Computed values

[r2SCAN] Nb2ZrScN4 [R-3m, rhombohedral]: volume per atom = 11.1 Å3/atom
[PBEsol] LaTe2S [Cmcm, orthorhombic]: volume per atom = 27.9 Å3/atom
[r²SCAN+rVV10] ZrTeSe2 [P-1, triclinic]: volume per atom = 26.2 Å3/atom
[LDA] PbAs [P63/mmc, hexagonal]: volume per atom = 25.4 Å3/atom
[r2SCAN] Be2AuCu [Fm-3m, cubic]: volume per atom = 11.2 Å3/atom
[PBEsol] ThAl2 [P6/mmm]: volume per atom = 22.8 Å3/atom; vs observed: volume 23.13 Å³/atom (diffraction)
[r2SCAN] NiCu2Zn [P4/mmm]: volume per atom = 11.5 Å3/atom; vs observed: volume 12.01 Å³/atom (diffraction)
[r²SCAN+rVV10] MnKHTe [P3m1, trigonal]: volume per atom = 25.7 Å3/atom
[HSE06+D3] 2H β-GaSe: volume per atom = 23.7 Å3/atom; vs observed: volume 24.24 Å³/atom (diffraction)
[r2SCAN] BaMgBe4 [P6/mmm], no spin: volume per atom = 17.8 Å3/atom
[r²SCAN+rVV10] KCu3O2 [P-3m1]: volume per atom = 17.3 Å3/atom
[HSE06] SiAs12O20 [I-4, tetragonal]: volume per atom = 18.8 Å3/atom